{"formula": "MoMn₃B₄", "sg": "Pm", "xc": "PET-OMat-S (machine-learned potential)", "remark": "without LO-TO splitting", "highest zone-center phonon [cm⁻¹]": 751}
{"formula": "Pt₃Ni₃Ge₄", "sg": "Cm", "case": "at 5 GPa", "xc": "DFT (r2SCAN)", "lattice constant a [Å]": 11.75, "lattice constant b [Å]": 3.318, "lattice constant c [Å]": 7.266, "density [g/cm³]": 12.33, "mean distance to the nearest neighbour [Å]": 2.419, "shortest distance from Pt to its first shell of neighbours [Å]": 2.425}
{"formula": "Pt₂CoNiGe₂", "sg": "P4̄m2", "xc": "DFT (r2SCAN)", "calculated band gap [eV]": 0.0}
{"formula": "PMCA Ag2ZnSnS4", "sg": "P-42m", "case": "P-42m order with 67% unlike pairs", "xc": "PET-OMat-S (machine-learned potential)", "energy relative to the P-42c order [meV/atom]": 7.492}
{"formula": "distrontium copper trioxide", "sg": "Immm", "experiment": "volume 14.54 Å³/atom (diffraction)", "xc": "DFT (r2SCAN)", "volume [Å³ per atom]": 15}
{"formula": "Sr5Ag", "sg": "P4/mmm", "case": "-1% biaxial strain in the (100) plane", "xc": "PET-MAD-S 1.6 (machine-learned potential)", "energy relative to the unstrained cell [meV/atom]": 0.945, "mean in-plane stress, positive in tension [GPa]": -0.348}
{"formula": "Pd₄Au₅", "sg": "C2/m", "xc": "vdW-DF", "density of states within about 0.2 eV of the Fermi level [states/eV per atom]": 0.442}
{"formula": "Mg4Pd3Cu", "sg": "Cmcm", "xc": "r2SCAN+D3(BJ)+SOC", "remark": "doubtful: it includes the strain energy of another functional's geometry", "energy relative to the I4/mmm order [meV/atom]": 0.767}
{"formula": "Sc₄SnBiTe₂", "sg": "P2/m", "xc": "MACE-MPA-0 (machine-learned potential)", "lowest optical phonon at the zone centre (negative if imaginary) [cm⁻¹]": 54.78}
{"formula": "Pb₂MgZnTe₄", "sg": "Pmmm", "xc": "HSEsol", "calculated band gap [eV]": 0.0}
{"formula": "C10H8I2N2Pd", "sg": "C2/c", "xc": "rVV10", "remark": "doubtful", "electron effective mass [electron masses]": 2.00}
{"formula": "Cs₂RuI₆", "sg": "Fm3̄m", "xc": "SCAN+rVV10", "magnetic moment [μB per atom]": 0.2}